Computed values

Within PBE+D3(BJ), Sn5S3Se7 [Cm] (+0.8% biaxial strain in the (010) plane) is found to have a V/N of 25.1 Å³/atom.
Within EAM (force field), Al₈Ni₃Ti [C222] (remark: doubtful: it relaxed to a cell whose proportions differ from the given one's by over 8%; without LO-TO splitting) is found to have a highest Γ-point phonon frequency of 342 1/cm.
Bi₂Sb₂S₃Te₃ [Cm] (-0.75% [010] uniaxial strain) was studied in PBE+D3(BJ), where its maximum first-shell Bi–neighbour separation r_max equals 3.207 Å and its ⟨ε⊥⟩ equals 0.247 %.
Within PBE, SnGeO₄ [P2₁/c] ((100) plane strained biaxially by +1.5%) is found to have a maximum first-shell Ge–neighbour separation r_max of 2.022 Å and a lattice strain Δd/d0 of the (100) planes of -0.989 %.
Within rigid-ion Morse (force field), γ-Ca2SiO4 [Pnma] (-1.5% biaxial strain in the (001) plane) is found to have a V/N of 13.6 Å³/atom. Experiment gives unstrained Ca2SiO4 (Pnma) a volume of 13.72 Å³/atom (diffraction).
HgZnSSe [R3m] was studied in MACE-MPA-0 (machine-learned potential), where its V/N equals 25.3 Å³/atom.
Within LAK, AlGaNAs [Pmm2] is found to have an electronic DOS in a window of about ±0.2 eV centered on the Fermi energy of 0.111 states/eV per atom.
MoWN₂ [P3m1] was studied in PBEsol, where its a equals 2.836 Å, its lattice parameter c equals 11.41 Å, its D_calc equals 12.87 g cm⁻³, its average nearest-neighbor distance ⟨dNN⟩ equals 2.147 Å, its min. W–1NN distance equals 2.123 Å and its maximum first-shell W–neighbour separation r_max equals 2.231 Å.
Al₈P₄Sb₃As [R3m] (ε_biax = -4.5% in the (0001) plane, all other strains zero) was studied in LDA, where its calculated Eg equals 0.00 eV.
Ba2ZrPbO6 [Fm-3m] was studied in PBE, where its static relative permittivity equals 45.7.
SnSi₇C₈ [R3m] was studied in GFN1-xTB (tight binding), where its hole eff. mass (directional harmonic avg.) equals 1.722 mₑ.
Within r²SCAN, SnGeSi₂O₈ [P3] ((0001) plane strained biaxially by +0.8%) is found to have a lattice strain Δd/d0 of the (0001) planes of -0.247 %.
Ba3ZrTi2O9 [P4/mmm] (+1.5% shear strain between [110] and [001]) was studied in PBEsol (remark: doubtful), where its hole eff. mass (directional harmonic avg.) equals 1.251 mₑ.
Within LDA, GaInS₂ [P-3m1] is found to have a hole eff. mass (directional harmonic avg.) of 0.253 mₑ.
Within PET-MAD-S 1.6 (machine-learned potential), Al₅GaN₆ [Amm2] is found to have a G_VRH of 121.0 GPa, an E_VRH of 303.2 GPa, a Voigt-Reuss-Hill Poisson ratio ν_VRH of 0.253, a polycrystalline longitudinal sound velocity of 9.571 km s⁻¹, a speed of sound (shear waves, polycrystal) of 5.500 km s⁻¹ and a Debye temperature from elastic constants of 844.4 K.
TiSi₂O₆ [C222] (strained +1.5% in shear between [001] and [100]) was studied in rigid-ion Morse (force field), where its elastic strain energy equals 0.157 meV/atom and its shearing stress equals 0.215 GPa.
Within PBEsol+SOC, TaSnPtS6 [P3m1] is found to have an electronic DOS in a window of about ±0.2 eV centered on the Fermi energy of 0.238 states/eV per atom.
Within PET-MAD-S 1.6 (machine-learned potential), Sn₉Si₇ [Cm] is found to have an enthalpy of formation of 0.16 eV per atom.
HfWS₃Te [P3m1] was studied in rev-vdW-DF2, where its electronic DOS in a window of about ±0.2 eV centered on the Fermi energy equals 0.562 states/eV per atom.
Within GW (G₀W₀@PBE), Ca₃AsSb [Pmm2] ((001) plane strained biaxially by +2%) is found to have a calculated Eg of 1.57 eV.
zirconium carbosulfide MAX phase [P6₃/mmc] ((11-20) plane strained biaxially by -1.2%) was studied in r²SCAN, where its electronic DOS in a window of about ±0.2 eV centered on the Fermi energy equals 0.196 states/eV per atom, its elastic strain energy equals 5.136 meV/atom and its average of the two in-plane principal stresses (tension taken as positive) equals -4.429 GPa.
WCdPb₂O₆ [Imm2] was studied in SevenNet-0 (machine-learned potential), where its lowest q = 0 optical phonon frequency ν_opt (minus sign if imaginary) equals -84.50 1/cm.
Within r²SCAN, an atomically thin sheet of TaHf₃Se₈ is found to have an electronic DOS in a window of about ±0.2 eV centered on the Fermi energy of 0.370 states/eV per atom.
Within PBEsol, SnTiPb₂O₆ [Pmm2] ((001) plane strained biaxially by +1.5%) is found to have a maximum first-shell Pb–neighbour separation r_max of 2.921 Å and a lattice strain Δd/d0 of the (001) planes of -1.608 %.
AlGa₃AsSb₃ [R3m] was studied in PET-MAD-S 1.6+D3(BJ) (machine-learned potential), where its c44 equals 29.18 GPa, its Voigt-Reuss-Hill Poisson ratio ν_VRH equals 0.260, its empirical Vickers hardness estimate equals 4.921 GPa, its polycrystalline longitudinal sound velocity equals 4.385 km s⁻¹, its speed of sound (shear waves, polycrystal) equals 2.499 km s⁻¹ and its Debye temperature from elastic constants equals 276.0 K.
AgCu3O2 [R-3m] was studied in MACE-MPA-0+D3(BJ) (machine-learned potential), where its V/N equals 13.9 Å³/atom.
Within PBE, FeNi [P4mm] (ε_biax = -1.5% in the (001) plane, all other strains zero) is found to have an average nearest-neighbor distance ⟨dNN⟩ of 2.467 Å, a min. Fe–1NN distance of 2.467 Å and a maximum first-shell Fe–neighbour separation r_max of 2.586 Å.
Within WC, NbTaHf₂N₄ [P-6m2] is found to have a calculated Eg of 0.00 eV.
Nb₃Zr₂N₅ [R-3m] (under 4.5 GPa) was studied in r²SCAN, where its V/N equals 11.1 Å³/atom.
Within PET-MAD-S 1.6+D3(BJ) (machine-learned potential), GeSiC₂ [R3m] is found to have a V/N of 16.2 Å³/atom.
Sn₂PbBaO₆ [P4/mmm] was studied in PBEsol, where its V/N equals 13.8 Å³/atom.
Within PBE+D3(BJ), 2H-vanadium diselenide is found to have an orientation-averaged ρλ product of 43.68 10⁻¹⁶ Ω m², an in-plane ρ0 × λ (⊥ c) of 37.62 10⁻¹⁶ Ω m² and a ρ0 × λ (∥ c) of 64.44 10⁻¹⁶ Ω m².